DFT results

Task: estimate the DFT (LDA) result for 2H-S2Ta.
Answer: electronic DOS in a window of about ±0.2 eV centered on the Fermi energy 0.770 states/eV per atom

Q: What does hybrid DFT (HSE06) give for GaN2Sc (space group P2/m) (-1.2% (100) biaxial strain)?
A: The lowest optical-branch frequency at the BZ center (negative for an imaginary mode) is 108.5 cm^-1.

Q: What does DFT (r2SCAN) give for TaW2N3 (space group Cm)?
A: The total EPC strength λ is 1.388 and the electron mean free path at 300 K is 2.212 nm.

In experiments on unstrained Mg2Si (Fm-3m), the volume is 21.34 Å³/atom (diffraction).
Task: estimate the DFT (PBEsol) result for cubic Mg2Si (+1% (111) biaxial strain).
Answer: mean atomic volume 21.4 Å³/atom

Task: estimate the PET-MAD-S 1.6 (machine-learned potential) result for VIr2Zn (space group P4/mmm) (at 2 GPa) (remark: without LO-TO splitting).
Answer: highest phonon wavenumber at q = 0 (without LO–TO splitting) 305 cm^-1

Q: What does MS0 give for Cu6GaHf (space group P4/mmm) (remark: doubtful: it includes the strain energy of another functional's geometry)?
A: The formation energy is -0.04 eV atom⁻¹.

Task: estimate the DFT (r2SCAN) result for Co4NbNi (space group F-43m) (remark: doubtful).
Answer: lowest optical-branch frequency at the BZ center (negative for an imaginary mode) 98.12 cm^-1

Q: What does DFT (PBEsol) give for GaO3Si (space group P-31m)?
A: The C13 is 69.47 GPa, the C33 is 208.4 GPa, the C44 is 41.32 GPa, the ν_H is 0.287, the longitudinal sound velocity v_l (polycrystalline) is 7.659 km/s and the transverse wave speed c_T in a polycrystalline solid is 4.186 km/s.

Task: estimate the DFT (r2SCAN) result for HfMgNiPd (space group Cmm2).
Answer: formation energy -0.49 eV atom⁻¹

Task: estimate the vdW-DF3-opt1 result for AlNbRh2 (space group Fm-3m).
Answer: mean atomic volume 14.8 Å³/atom

Q: What does EAM (force field) give for AgTiZr (space group I4mm)?
A: The lowest optical-branch frequency at the BZ center (negative for an imaginary mode) is 110.3 cm^-1.

Q: What does DFT (r2SCAN) give for CaO4Rb2Th (space group P2/m)?
A: The theoretical density is 5.707 g/cm3, the mean nearest-neighbour distance is 2.487 Å, the lattice parameter along the a axis is 6.174 Å, the b is 3.662 Å, the lattice constant c is 6.846 Å and the conventional-cell β is 107.6 deg.